AgIO3 in R3m by SevenNet-0+D3(BJ) (machine-learned potential) -> formation energy per atom -0.38 eV per atom [experiment: AgIO3 (Pca21): formation enthalpy = -171 kJ/mol (at 298 K, from a thermochemical table)]
ZnCdHgSe2Te in Cm by MACE-MPA-0 (machine-learned potential) -> formation energy per atom -0.46 eV per atom
Ga2InSc3N6 in Pmmm, no. 47 by DFT (r2SCAN) -> formation energy per atom -1.09 eV per atom
Al2GaZnIr2Ti3 in Amm2, no. 38 by SevenNet-l3i5 (machine-learned potential) -> formation energy per atom -0.65 eV per atom
double perovskite TaLaCa2O6 by optB86b-vdW (remark: doubtful: it includes the strain energy of another functional's geometry) -> formation energy per atom -3.37 eV per atom
Mo2Si3C5 in R3m, no. 160 by r2SCAN+D3(BJ)+SOC (remark: doubtful: it includes the strain energy of another functional's geometry) -> formation energy per atom 0.12 eV per atom
AgAlGeSe2S2 in C2 by DFT (r2SCAN) -> formation energy per atom -0.63 eV per atom
RuTi4 in R-3m, no. 166 by rev-vdW-DF2 -> formation energy per atom -0.34 eV per atom
AlZn2BaGe in Imm2, no. 44 by mBEEF -> formation energy per atom -0.36 eV per atom
zirconium(IV) silicate in I-4m2, no. 119 by hybrid DFT (HSE06) -> formation energy per atom -3.19 eV per atom [experiment: ZrSiO4 (zircon, I41/amd): formation enthalpy = -2023.8 kJ/mol, or -3.4959 eV/atom (298 K)]
SnSiGe2 in Pmn2_1, no. 31 by hybrid DFT (HSE06) -> formation energy per atom 0.08 eV per atom
Ga3AlO4 in C2, no. 5 by hybrid DFT (HSE06) -> formation energy per atom -1.83 eV per atom
Sn4NiCo in R-3m, no. 166 by RPA@r2SCAN -> formation energy per atom -0.14 eV per atom
Hg4S3Te in Pmn2_1, no. 31 by r2SCAN+D4 -> formation energy per atom -0.23 eV per atom
Ca2SiF8 in C2/m, no. 12 by PBEsol+D3 -> formation energy per atom -3.75 eV per atom
RhPtMo2 in Pmm2, no. 25 by DFT (r2SCAN) -> formation energy per atom -0.29 eV per atom